{"formula": "Zr5In", "sg": "Cmmm, No. 65", "xc": "r2SCAN", "formation energy [eV/atom]": -0.18}
{"formula": "NbBrCl", "sg": "P3m1", "case": "on the lattice of VBrCl", "xc": "r2SCAN+D3(BJ)", "remark": "doubtful: a missing or small moment may come from starting with too little spin, or none", "density of states within about 0.2 eV of the Fermi energy [states/eV per atom]": 0.756, "mean Fermi velocity ⟨vF⟩ [10⁵ m/s]": 4.153}
{"formula": "In5Ga2P7", "sg": "I-4m2, No. 119", "xc": "PBEsol", "elastic stiffness constant C33 [GPa]": 104.6, "elastic stiffness constant C44 [GPa]": 47.30, "polycrystalline Poisson's ratio ν (Hill average)": 0.281, "empirically estimated Vickers hardness [GPa]": 5.482, "polycrystalline longitudinal sound velocity [km s⁻¹]": 5.074, "transverse sound velocity vt of the polycrystalline aggregate [km s⁻¹]": 2.799}
{"formula": "YScAl2N4", "sg": "P4mm, No. 99", "xc": "TM", "mean atomic volume [Å^3/atom]": 11.0}
{"formula": "Al2PAs", "sg": "R-3m", "case": "+0.8% biaxial strain in the (0001) plane", "xc": "PBEsol", "remark": "without LO-TO splitting", "top zone-centre optical mode [cm^-1]": 345}
{"formula": "InGaSb2O8", "sg": "P-1, No. 2", "xc": "HSE06", "computed VBM–CBM gap [eV]": 2.94}
{"formula": "Zr3VN2", "sg": "Amm2, No. 38", "xc": "PBEsol", "computed VBM–CBM gap [eV]": 0.00}
{"formula": "Ca2LaSe3", "sg": "Immm, No. 71", "xc": "HSE06", "formation energy [eV/atom]": -2.15}
{"formula": "Nb8NiRu3", "sg": "C2/m, No. 12", "xc": "PBEsol", "remark": "doubtful: it relaxed to a cell whose proportions differ from the given one's by over 8%", "mean atomic volume [Å^3/atom]": 16.0}
{"formula": "B19 TiPt", "sg": "Pmma", "case": "+1.5% uniaxial strain along [001]", "expt.": "unstrained TiPt (Pm-3m): volume = 16.26 Å³/atom (diffraction)", "xc": "MEAM (force field)", "mean atomic volume [Å^3/atom]": 15.9}
{"formula": "InGa4As3Sb2", "sg": "R3m, No. 160", "xc": "HSE06", "mean atomic volume [Å^3/atom]": 26.4}
{"formula": "Cd2Y6Ga3Si", "sg": "I4mm, No. 107", "xc": "HSE12+SOC", "density of states within about 0.4 eV of the Fermi energy [states/eV per atom]": 0.398}
{"formula": "stannite Cu2ZnSnSe4", "case": "biaxially strained by +2% in the (110) plane", "xc": "PBEsol", "lowest zone-centre optic mode frequency (negative when imaginary) [cm^-1]": 59.06}
{"formula": "HfZrCu", "sg": "I4mm, No. 107", "xc": "HSE06", "remark": "doubtful: it includes the strain energy of another functional's geometry", "formation energy [eV/atom]": -0.13}
{"formula": "TiIr2Ga", "sg": "I4/mmm, No. 139", "xc": "HSE06", "formation energy [eV/atom]": -1.01}
{"formula": "In4SnO8", "sg": "C2/m, No. 12", "case": "-1.6% uniaxial strain parallel to [001]", "xc": "r2SCAN", "mean atomic volume [Å^3/atom]": 14.4}
{"formula": "Ir", "case": "biaxially strained by +1.6% in the (111) plane", "expt.": "Ir (Fm-3m): product of resistivity and mean free path = 3.8 10⁻¹⁶ Ω m² (film, 295 K, by Fuchs' model, Fuchs-Sondheimer fit of resistivity against thickness)", "xc": "vdW-DF2", "density of states within about 0.2 eV of the Fermi energy [states/eV per atom]": 1.214, "mean Fermi velocity ⟨vF⟩ [10⁵ m/s]": 6.350, "Drude plasma energy ħω_p averaged over directions [eV]": 9.388, "intraband plasma frequency ωp (E ∥ ab) [eV]": 9.402, "bare c-axis plasma frequency ωp,c [eV]": 9.358, "orientationally averaged ρλ figure of merit [10⁻¹⁶ Ω m²]": 3.970}
{"formula": "CuHgInTe3", "sg": "P1, No. 1", "xc": "HSEsol", "computed VBM–CBM gap [eV]": 0.42}
{"formula": "RbK4CuO2Te", "sg": "P4/mmm, No. 123", "xc": "MACE-MPA-0 (machine-learned potential)", "formation energy [eV/atom]": -1.14}
{"formula": "Pb4SnSe3Te2", "sg": "R3m, No. 160", "xc": "HSE06", "computed Eg^dir [eV]": 0.697}
{"formula": "InAl2P2Sb", "sg": "P3m1, No. 156", "xc": "HSE06", "remark": "doubtful", "computed Eg^dir [eV]": 0.335}
{"formula": "Sr2CuO3", "sg": "Immm, No. 71", "case": "biaxially strained by +2.4% in the (001) plane", "xc": "SevenNet-0 (machine-learned potential)", "lowest zone-centre optic mode frequency (negative when imaginary) [cm^-1]": 100.4}
{"formula": "LaAlSe2", "sg": "Pmn21, No. 31", "xc": "HSE06", "incompressibility [GPa]": 55}
{"formula": "BeCu2BrCl3", "sg": "Cm", "case": "-2.4% biaxial strain in the (010) plane", "xc": "HSE06", "a-axis lattice constant [angstrom]": 7.652, "lattice parameter b [angstrom]": 8.162, "c [angstrom]": 6.063, "crystallographic density Dx [g/cc]": 3.560, "average distance from each atom to its closest neighbor [angstrom]": 2.135, "minimum distance from Be to its nearest neighbors [angstrom]": 2.014}
{"formula": "ZnSiPSb", "sg": "Cc, No. 9", "xc": "r2SCAN", "CBM effective mass [m_0]": 0.38}
{"formula": "ordered Na0.5Li1.5S", "sg": "P-4m2, No. 115", "xc": "PET-MAD-S 1.6+D3(BJ) (machine-learned potential)", "mean atomic volume [Å^3/atom]": 16.9}
{"formula": "VMoC2", "sg": "R3m, No. 160", "xc": "SevenNet-0 (machine-learned potential)", "formation energy [eV/atom]": -0.26}
{"formula": "ordered CdS0.75Te0.25", "sg": "Cm, No. 8", "case": "-1% uniaxial strain parallel to [100]", "xc": "LDA", "computed Eg^dir [eV]": 0.280}
{"formula": "In2Ga3As4Sb", "sg": "R3m, No. 160", "case": "biaxially strained by -2% in the (0001) plane", "xc": "GFN1-xTB (tight binding)", "E_strained − E_unstrained [meV/atom]": 6.366, "mean in-plane stress (negative in compression) [GPa]": -2.021}
{"formula": "Zr2Nb2CN", "sg": "P2/m, No. 10", "xc": "HSEsol", "density of states within about 0.2 eV of the Fermi energy [states/eV per atom]": 0.288}
{"formula": "In3Bi2", "sg": "P-3m1, No. 164", "xc": "HSE03", "lowest zone-centre optic mode frequency (negative when imaginary) [cm^-1]": 37.39}
{"formula": "Li2ZnPbO4", "sg": "I-42m, No. 121", "xc": "PBEsol", "remark": "without LO-TO splitting", "top zone-centre optical mode [cm^-1]": 545}